Simulation summary

[SCAN+rVV10] TaIrGe [F-43m], -2% biaxial strain in the (110) plane: calculated E_gap = 0.92 eV; vs lab value: unstrained TaIrGe (cubic half-Heusler (LiAlSi-type), F-43m): band gap = 1.64 eV (ceramic, 300 K, UV-vis diffuse reflectance)
[DFT-r2SCAN] TiTaNbC₃ [Imm2]: calculated E_gap = 0.00 eV
[MS-B86bl] Ir5Si [Cmmm], on the lattice of Co5Si: calculated E_gap = 0.00 eV
[HISS+SOC] ordered InAs₀.₈Sb₀.₂ [I4̄m2], ε_[001] = +1.6%, uniaxial: calculated E_gap = 0.34 eV
[SCAN0] InGaPSb [Pmm2], ε_[100] = -1.5%, uniaxial: calculated E_gap = 1.31 eV
[GAM] RbKLi2Se2 [P4mm]: calculated E_gap = 2.13 eV
[DFT-HSE06] Al₃B₄N₇ [R3m], P = 5 GPa: calculated E_gap = 4.38 eV
[r²SCAN+D3(BJ)-ATM] ZnSiPSb [Cc], (001) in-plane biaxial strain of -1.5%: calculated E_gap = 1.15 eV
[HISS] NbNi₂Si₂ [Fmmm]: calculated E_gap = 0.00 eV
[HISS] TiRu₂RhAl₂ [P2/m]: calculated E_gap = 0.00 eV
[DFT-PBEsol] MnNi7 [Fm-3m], -1.5% biaxial strain in the (001) plane: calculated E_gap = 0.00 eV
[DFT (LDA)] Zr₃Te [Pm3̄m], using the Ti₃Te cell parameters: calculated E_gap = 0.00 eV
[HSE12s] MgPbSi₂Sb₄ [I4̄]: calculated E_gap = 0.00 eV
[revM11] Sc₃GaO₆ [P3̄m1]: calculated E_gap = 9.66 eV
[DFT (LDA)] In3AsSb2 [I-4m2]: calculated E_gap = 0.00 eV
[r²SCAN+SOC] Y4PNS2 [P2/m]: calculated E_gap = 0.00 eV
[DFT-HSE06] alpha-anhydrous magnesium sulfate, P = 2.5 GPa: calculated E_gap = 7.97 eV
[DFT-HSE06] In₂Al₃P₄Sb [R3m], (112̄0) in-plane biaxial strain of +1%: calculated E_gap = 1.11 eV
[DFT-r2SCAN] PbO₂ (plumbic oxide) [I4₁/amd]: calculated E_gap = 0.16 eV; vs lab value: PbO2 (β, P42/mnm): optical gap = 1.7 eV
[evGW0@r²SCAN] InGa₃P₃As [R3m]: calculated E_gap = 1.31 eV
[DFT-HSE06] Al₄N₃P [P3m1], P = 12 GPa: calculated E_gap = 0.00 eV
[DFT-HSE06] CaLaZnIn [F4̄3m]: calculated E_gap = 0.00 eV
[rVV10] Ti₄MoS₅Se₅ [P3m1]: calculated E_gap = 0.00 eV
[vdW-DF2] La₄Mg₃Ga [R3̄m], P = 1 GPa: calculated E_gap = 0.00 eV